First-principles data

Task: estimate the PBE result for a (100)-oriented film of Ag3Pd (about 10 Å thick, with Ni for the outermost Pd).
Answer: workfunction 4.4 eV

Q: What does HSE06 give for a two-dimensional crystal of SnTiHf4S12 [P-1] (2 layers)?
A: The computed band gap is 1.4 eV.

Task: estimate the r2SCAN result for NiCo3Si8 [I4/mmm].
Answer: near-Fermi-level density of states (DOS, window half-width ≈ 0.4 eV) 0.246 states/eV per atom

Task: estimate the PBEsol result for Ga2AlAs3 [Cmc21].
Answer: effective mass of electrons 0.06 m0

Q: What does optB88-vdW give for sulfur-site chlorine (Cl(S)) (site 1 of 4) in MoW3S4Se4 [Pm] (1 in 8)?
A: The computed largest energy gap near the Fermi level is 0.714 eV and the computed ε(lowest unoccupied) − ε(highest occupied) is 0.000 eV.

Task: estimate the PBEsol result for TiNb3Ru6Al2 [P-3m1].
Answer: computed band gap 0.0 eV

Task: estimate the PBEsol result for ZnCdTe2 [I-42d].
Answer: E_form -0.4 eV atom⁻¹

Q: What does PBE give for Ag [Fm-3m]?
A: The atomic volume is 18 Å³ per atom.
Experiment gives it a volume of 17.06 Å³/atom (diffraction).